[PET-OMat-S (machine-learned potential)] rhombohedral MgZnS2 (R3m, rhombohedral), -4.5% (0001) biaxial strain: volume = 20.4 A^3/atom
[SevenNet-0 (machine-learned potential)] orthorhombic Ba2SrO3 (Immm, orthorhombic), [010] axis strained uniaxially by +3%: volume = 20.9 A^3/atom
[SevenNet-l3i5 (machine-learned potential)] orthorhombic V5Pd (Cmmm, orthorhombic), [001] axis strained uniaxially by -1.5%: volume = 13.8 A^3/atom
[AM05] tetragonal YNi2Zn4 (I4/mmm, tetragonal): volume = 14.2 A^3/atom
[DFT-r2SCAN] Pd8Au2AlIn (P-1): volume = 15.6 A^3/atom
[PET-OMAD-S (machine-learned potential)] Ba2MgCd3Ge4 (C222): volume = 24.2 A^3/atom
[DFT-r2SCAN] face-centered cubic aluminum: volume = 15.9 A^3/atom [observed: volume 16.60 Å³/atom (diffraction)]
[r²SCAN+D4] tetragonal NaCuC2 (P4/mmm, tetragonal), +2% (110) biaxial strain: volume = 17.4 A^3/atom
[DFT-PBEsol] monoclinic Cu2ZnSiO4 (C2/m, monoclinic): volume = 10.3 A^3/atom
[DFT-r2SCAN] rhombohedral Hf2In2N (R-3m, rhombohedral), under 4 GPa: volume = 18.1 A^3/atom
[PET-OMat-S (machine-learned potential)] BaBrI (P4/nmm): volume = 40.1 A^3/atom
[Hartree-Fock] tetragonal MgZnCdHgSe4 (I-4, tetragonal): volume = 28.8 A^3/atom